DFT results

Li2BiNbO6 in R-3 (+0.5% biaxial strain in the (0001) plane) was studied in PET-MAD-S 1.6 (machine-learned potential), where its total energy per atom referenced to zero strain equals 0.320 meV per atom and its mean in-plane stress σ∥ (positive = tensile) equals 0.908 GPa. PdNi3Si4 in Pm was studied in SevenNet-l3i5 (machine-learned potential), where its bulk modulus K equals 163 GPa. Within rev-vdW-DF2, hexagonal gallium nitride in P6_3/mmc (remark: doubtful) is found to have a unit-cell parameter c of 7.120 Å. TiVO3 in R3c (-1% biaxial strain in the (10-10) plane) was studied in PET-OMat-S+D3(BJ) (machine-learned potential), where its cell volume per atom equals 10.6 Å³ per atom. Al4P2AsSb in P-42m (-3.6% uniaxial strain along [110]) was studied in DFT-r2SCAN (remark: without LO-TO splitting), where its highest phonon wavenumber at q = 0 (without LO–TO splitting) equals 416 cm⁻¹. post-perovskite calcium iridate (+1% biaxial strain in the (001) plane, other dimensions held) was studied in DFT-PBE, where its density of states within about 0.2 eV of the Fermi energy equals 0.490 states/eV per atom, its spin polarisation near the Fermi level equals -25.40 %, its largest atomic spin magnetic moment equals 0.353 Bohr magnetons, its total energy per atom referenced to zero strain equals 2.455 meV per atom and its mean in-plane stress σ∥ (positive = tensile) equals 3.647 GPa. orthorhombic FeCuSi2 in Pmn2_1 was studied in PET-OMat-S (machine-learned potential) (remark: doubtful: it relaxed to a cell whose proportions differ from the given one's by over 8%), where its wavenumber of the lowest-lying optical phonon at the Brillouin zone centre (negative if imaginary) equals 126.2 cm⁻¹. Within DFT-PBE, tetragonal LiVF4 in I4_1md (+3.6% biaxial strain in the (100) plane, other dimensions held) (remark: doubtful) is found to have a density of states within about 0.4 eV of the Fermi energy of 0.503 states/eV per atom and a spin polarisation near the Fermi level of 100 %. Within DFT (LDA), rhombohedral Ti2CN in R-3m (+1% biaxial strain in the (0001) plane) is found to have a density of states within about 0.2 eV of the Fermi energy of 0.328 states/eV per atom and an average vF of 5.984 10⁵ m/s. Within AM05, tetragonal SrMgS2 in P4/mmm (on the lattice of SrMgSe2) is found to have a directionally averaged hole effective mass (harmonic mean) of 0.449 m0. double perovskite Cs2AgInF6 in Fm-3m (-1.5% uniaxial strain along [001]) was studied in GLLB-SC, where its average electron effective mass equals 0.50 m0. triclinic HfWGeSiO8 in P-1 was studied in DFT-r2SCAN, where its ρ_calc equals 8.043 g/cm3, its avg. NN distance rNN equals 1.846 Å, its cell length a equals 4.608 Å, its b-axis length equals 5.418 Å, its unit-cell parameter c equals 5.422 Å and its mean W-site bond distance (CN = 6) equals 2.010 Å. As measured, SnTe (Fm-3m) has a volume of 31.45 Å³/atom (diffraction). Within DFT-r2SCAN, rocksalt tin telluride in Fm-3m is found to have a cell volume per atom of 32.1 Å³ per atom. trigonal ordered In0.5Al0.5Sb in P3m1 was studied in PET-OMat-S (machine-learned potential), where its cell volume per atom equals 33.3 Å³ per atom. tetragonal MoFe2Al in I4/mmm was studied in DFT-PBE, where its cell length a equals 4.204 Å, its unit-cell parameter c equals 5.767 Å, its ρ_calc equals 7.644 g/cm3 and its avg. NN distance rNN equals 2.549 Å. orthorhombic SnGe2SiO8 in Cmmm (-0.5% uniaxial strain along [100]) was studied in rigid-ion Morse (force field), where its cell volume per atom equals 9.7 Å³ per atom. Within MACE-MPA-0 (machine-learned potential), monoclinic Nb3TiO8 in C2/m (-4.5% biaxial strain in the (001) plane) is found to have a cell volume per atom of 11.4 Å³ per atom. rhombohedral CaY2FeO6 in R-3 was studied in MACE-MPA-0 (machine-learned potential), where its bulk modulus K equals 83 GPa. Within PBE+D3(BJ)+SOC, rhombohedral Rb2LiLuCl6 in R-3m (remark: doubtful: it includes the strain energy of another functional's geometry) is found to have a ΔEf of -2.23 eV/atom. rhombohedral TlGeI3 in R3m was studied in HSE06@PBE, where its theoretical energy gap equals 1.30 eV. monoclinic Cd4HgZnS6 in Cm was studied in SevenNet-0 (machine-learned potential), where its ΔEf equals -0.57 eV/atom. Within DFT-PBE, tetragonal TiWO5 in I4mm is found to have a ρ_calc of 4.160 g/cm3, an avg. NN distance rNN of 1.861 Å, a cell length a of 5.175 Å, a unit-cell parameter c of 9.290 Å and a mean Ti-site bond distance (CN = 5) of 1.899 Å. In experiments on unstrained PtFe3 (ordered fcc, Pm-3m), the ordered moment is 2.7 μB (for Fe). tetragonal PtFe3 in P4/mmm (on the lattice of MnFe3) was studied in LAK, where its density of states within about 0.2 eV of the Fermi energy equals 0.579 states/eV per atom, its average vF equals 3.777 10⁵ m/s, its spin polarisation near the Fermi level equals -62.81 % and its largest atomic spin magnetic moment equals 2.966 Bohr magnetons. orthorhombic ordered GaP0.25Sb0.75 in Pmm2 was studied in PET-OMAD-S (machine-learned potential), where its cell volume per atom equals 26.1 Å³ per atom.